Calculated properties

[PET-OMAD-S (machine-learned potential)] In2NP (P-4m2): shear modulus (VRH average) = 39.64 GPa, polycrystalline Young's modulus (Hill) = 103.8 GPa, elastic tensor component C11 = 171.1 GPa, elastic tensor component C12 = 36.11 GPa, elastic tensor component C13 = 70.08 GPa, elastic tensor component C33 = 125.6 GPa
[SevenNet-l3i5 (machine-learned potential)] AgSbO3 (silver antimonate) (R-3c): E_form = -0.9 eV per atom
[PBEsol0] In4AlNP4 (R3m), constrained to the Ga4AlNP4 lattice: calculated band gap = 1.0 eV
[MACE-MPA-0 (machine-learned potential)] ZrTaN2 (P-3m1): incompressibility = 295 GPa
[DFT (r2SCAN)] MnAs (P63/mmc): DOS within ~0.2 eV of E_F = 0.460 states/eV per atom, average band velocity magnitude at E_F = 4.826 10⁵ m/s, spin polarization near E_F = 2.13 %, largest single-site spin moment (m_max) = 3.260 μB; vs experimental value: ordered moment = 3.4 μB (NiAs type, for Mn)
[DFT-PBEsol] In2ScAlO6 (P-6m2): calculated minimum direct energy gap = 2.449 eV
[DFT-PBE] CsMnI3 (cesium manganese iodide) (P63/mmc): calculated minimum direct energy gap = 1.864 eV
[PBE+D3(BJ)] KPb2PCl2 (P-6m2), at 8 GPa: volume = 24 A^3/atom
[GFN1-xTB (tight binding)] Al2GaBAs4 (P-42m), +2.4% biaxial strain in the (001) plane: volume = 20 A^3/atom
[DFT-PBE] La2SSe2 (P-6m2), +1.2% isotropic strain within the (10-10) plane: volume = 36 A^3/atom
[DFT-PBE] HfO2 (P42/nmc), -2% biaxial strain in the (001) plane: volume = 11 A^3/atom; vs experimental value: unstrained HfO2 (P21/c): volume = 11.53 Å³/atom (diffraction)
[DFT-PBE] MoN (molybdenum mononitride) (P63/mmc), uniaxially strained by -3% along [0001]: lattice parameter a = 2.884 Å, c = 11.07 Å, mass per unit volume = 9.158 g/cc, average distance from each atom to its closest neighbor = 2.152 Å, shortest N–neighbor distance in the first coordination shell = 2.139 Å, longest N–X distance (X = first-shell neighbor) = 2.192 Å; vs experimental value: unstrained MoN (hexagonal): density = 9.18 g/cm³ (theoretical (full) density)
[hybrid DFT (HSE06)] AuCu3OS (R3m): calculated minimum direct energy gap = 2.471 eV
[SevenNet-l3i5 (machine-learned potential)] Pb2BiNbO6 (P4/mmm) (remark: without LO-TO splitting): highest optical phonon frequency at Γ = 638 cm^-1
[DFT-PBEsol] CuCl (cuprous chloride), free-standing 2D crystal: EA = 4.0 eV
[DFT (r2SCAN)] InAl2BP4 (P3m1): E_form = -0.3 eV per atom
[DFT-PBEsol] Ca2AsCl (P3m1), +3% isotropic strain within the (0001) plane: E_strain = 10.06 meV per atom, direction-averaged in-plane stress σ_ip (positive for tension) = 1.852 GPa
[DFT-PBE] rhombohedral BFO (R3c), at a pressure of 10 GPa: calculated band gap = 0.8 eV
[MACE-MPA-0 (machine-learned potential)] ReTcB4 (C2/m), -0.75% biaxial strain in the (001) plane: E_strain = 2.159 meV per atom, direction-averaged in-plane stress σ_ip (positive for tension) = -5.212 GPa
[DFT-PBEsol] In2O3 (R-3m) (remark: doubtful): c = 10.60 Å
[LDA (VWN)] orthorhombic nickel germanide (Pnma), at a pressure of 9 GPa: DOS within ~0.2 eV of E_F = 0.266 states/eV per atom
[DFT-PBEsol] ordered CsPbI1.5Br1.5 (Pmm2): volume = 45 A^3/atom
[DFT-PBEsol] ordered Sn0.5Si0.5O2 (P21) (remark: doubtful): harmonic mean of the directional hole effective masses = 5.186 mₑ
[DFT-PBEsol] fcc erbium metal (remark: not the ground state): total magnetic moment per atom = 2.2 μB per atom; vs experimental value: Er (P63/mmc): saturation moment per atom = 9.1 μB
[DFT-PBE] SrFe2HfO6 (R3), +3% isotropic strain within the (0001) plane (remark: doubtful): electron band mass = 3.98 mₑ
[PET-OMat-S (machine-learned potential)] ordered Cs2Hf0.5Zr0.5I6 (R-3m), +1% isotropic strain within the (10-10) plane: volume = 49 A^3/atom
[DFT-PBE] PbS2O5 (P21/c), +3% equibiaxial strain in (001), other strain components zero (remark: doubtful): electron band mass = 1.61 mₑ
[GW (G0W0@PBE)] ordered Sc0.5In0.5N (P3m1): calculated minimum direct energy gap = 2.161 eV
[optB88-vdW] BP (Fmm2): frequency of the lowest Γ-point optical mode (negative values denote imaginary frequencies) = 188.8 cm^-1
[SevenNet-0 (machine-learned potential)] ordered PbZr0.5Ti0.5O3 (Pmm2), +4.5% equibiaxial strain in (001), other strain components zero: direction-averaged in-plane stress σ_ip (positive for tension) = 8.841 GPa
[SevenNet-0 (machine-learned potential)] cubic strontium manganite (remark: not the ground state): E − E(P63/mmc) = 29.08 meV per atom
[DFT-PBE] BSb (boron antimonide), free-standing 2D crystal, under an in-plane biaxial strain of +2%: EA = 4.3 eV